SevenNet-l3i5 (machine-learned potential) run on Sr2CdH6 (I4/mmm) (remark: doubtful: it relaxed to a cell whose proportions differ from the given one's by over 8%) finished: volume = 13.2 Å³ per atom
MACE-MPA-0 (machine-learned potential) run on TaNi7 (P-6m2) finished: lowest optical phonon at the zone centre (negative if imaginary) = 92.88 cm⁻¹
HSE06 run on orthorhombic NbPdSi (Pnma), ε_[100] = -1%, uniaxial finished: volume = 14.9 Å³ per atom
PBEsol run on TaNbWMo (P4/nmm) finished: density of states within about 0.4 eV of the Fermi level = 0.698 states/eV per atom, energy relative to the F-43m order = -2.857 meV/atom
rSCAN run on hexagonal Ti3Nb3Ge2Si (P-62m) finished: reflectance at 589 nm = 62.74 %, refractive index at 589 nm = 3.076, extinction coefficient at 589 nm = 4.051, refractive index at 193 nm = 1.822, extinction coefficient at 193 nm = 2.396
vdW-DF3-opt2 run on Sr2RhPtSi2 (P-4m2) finished: volume = 23.2 Å³ per atom
PBEsol run on tetragonal Sc4IrCu3 (I4/mmm), I4/mmm atomic arrangement with 50% mixed pairs finished: theoretical band gap = 0.00 eV
PBEsol run on cubic InP (F-43m), sheared by +6.75% between the [001] and [110] axes finished: hole mass (harmonic mean over directions) = 0.110 m_e, energy relative to the unstrained cell = 15.76 meV/atom, shear stress = 2.949 GPa [experiment: unstrained InP (sphalerite, F-43m): hole mass = 0.4 m_e]
GW (G0W0 from PBE) run on rutile GeO2 (P42/mnm), +1% strain along [100], no Poisson relaxation finished: theoretical band gap = 3.49 eV [experiment: unstrained GeO2 (rutile, P42/mnm): band gap = 4.68 eV (10 K, optical absorption)]
GLLB-SC run on tetragonal CSe2 (P42/mnm), P = 3 GPa finished: theoretical smallest direct gap = 2.336 eV
SevenNet-l3i5 (machine-learned potential) run on tetragonal Y2Ni5Si2 (P4/mmm) finished: bulk modulus = 119 GPa
PBEsol run on hexagonal WNi3 (P63/mmc), +3.6% (11-20) biaxial strain, out-of-plane dimension fixed finished: density of states within about 0.2 eV of the Fermi level = 0.930 states/eV per atom, energy relative to the unstrained cell = 50.18 meV/atom, mean in-plane stress, positive in tension = 18.06 GPa